{"formula": "NH2S3Cl4", "sg": "P1", "xc": "r2SCAN+D4", "net magnetic moment [μB per atom]": 0.00}
{"formula": "CsPb2AlO6", "sg": "C2/m", "xc": "a learned potential, on a structure that the potential relaxed and DFT didn't", "volume by a learned potential, on a structure that it relaxed and DFT didn't [Å³ per atom]": 18.39, "formation energy by a learned potential, on a structure that it relaxed and DFT didn't [eV per atom]": -1.653, "energy above rivals by a learned potential, on a structure that it relaxed and DFT didn't [meV per atom]": 77}
{"formula": "hexagonal lanthanum(III) oxide", "sg": "P-3m1", "lab value": "La2O3 (Ia-3): volume = 18.62 Å³/atom (diffraction)", "xc": "r2SCAN, at 300 K with vibrations", "volume at 300 K with vibrations by r2SCAN [Å³ per atom]": 16.67}
{"formula": "HfNiGa", "sg": "P-6m2", "xc": "PBE", "bulk modulus [GPa]": 141}
{"formula": "triuranium heptaoxide", "sg": "Immm", "xc": "r²SCAN", "remark": "the magnetic order is undecided", "largest atomic moment [μB]": 1.25, "magnetisation [T]": 0.40, "size of the spin polarisation at Fermi level [%]": 100, "lead of parallel spins over the best other order [meV per magnetic atom]": 0.0}
{"formula": "BiCuPd2O6", "sg": "Cmmm", "xc": "r2SCAN+rVV10", "volume [Å³ per atom]": 12.0}
{"formula": "Na2CoP2O7", "sg": "P-1", "xc": "r²SCAN", "net magnetic moment [μB per atom]": 0.00}
{"formula": "zabuyelite (Li2CO3)", "sg": "C2/c", "lab value": "optical gap = 7.5 eV (roughly, between 7.1 and 7.6 eV by the onset's assumed shape, at 295 K, by reflection electron energy loss spectroscopy), density = 2.11 g/cm³ (monoclinic, 298 K)", "xc": "PBE0", "calculated least direct gap [eV]": 8.21, "density [g/cm³]": 2.09, "energy above competing phases [meV/atom]": -235}
{"formula": "Li2EuAlO4", "sg": "I-42m", "xc": "PBEsol with Hubbard-I f levels", "calculated gap in the Hubbard-I limit, where it is zero or a 4f level sets it [eV]": 3.1}
{"formula": "CsCoO2", "sg": "C2/c", "xc": "r2SCAN+U", "net magnetic moment [μB per atom]": 0.00}
{"formula": "BaGe2As2", "sg": "P4_2mc", "xc": "r2SCAN+rVV10", "calculated band gap [eV]": 0.39}
{"formula": "La2Os2I", "sg": "P63/mmc", "xc": "r2SCAN+rVV10", "formation energy [eV per atom]": -0.66}
{"formula": "NaYCu2O4", "sg": "P2_1/m", "xc": "r2SCAN+rVV10", "largest atomic moment [μB]": 0.53, "magnetisation [T]": 0.00, "lead of parallel spins over the best other order [meV per magnetic atom]": -108}
{"formula": "lanthanum scandium oxide", "sg": "R3c", "lab value": "LaScO3 (perovskite, Pnma): density = 5.786 g/cm³ (from unit-cell volume)", "xc": "r²SCAN", "density [g/cm³]": 5.77, "energy above competing phases [meV/atom]": 21, "cohesive energy [eV/atom]": 7.11}
{"formula": "lithium monoboride", "sg": "R-3m", "xc": "r²SCAN", "volume [Å³ per atom]": 8.9}
{"formula": "VMoS4", "sg": "P-6m2", "xc": "r2SCAN+rVV10", "formation energy [eV per atom]": -1.02}
{"formula": "Ba2LaBiO6", "sg": "Fm-3m", "xc": "r2SCANh", "formation energy [eV per atom]": -2.56}
{"formula": "Li2SrEuP2", "sg": "P-3m1", "xc": "r²SCAN", "shear modulus [GPa]": 41.3, "Young's modulus [GPa]": 97}
{"formula": "GdBeGa", "sg": "P-6m2", "xc": "r²SCAN", "bulk modulus [GPa]": 78}
{"formula": "ErNi4P2", "sg": "P42/mnm", "xc": "r²SCAN", "remark": "4f moments left out", "net magnetic moment [μB per atom]": 0.00}
{"formula": "GdScAl2", "sg": "P4/mmm", "xc": "r²SCAN", "density [g/cm³]": 4.93, "energy above competing phases [meV/atom]": 40, "cohesive energy [eV/atom]": 4.24, "states at Fermi level [per eV per atom]": 0.30}
{"formula": "ScTi5Cl12", "sg": "P1", "xc": "r2SCAN+U+rVV10", "formation energy [eV per atom]": -1.93}
{"formula": "FeCrO3(PO4)", "sg": "P1", "xc": "r2SCANh", "volume [Å³ per atom]": 12.4}
{"formula": "K2MnO3", "sg": "Cmcm", "xc": "r2SCAN+U", "volume [Å³ per atom]": 16.7}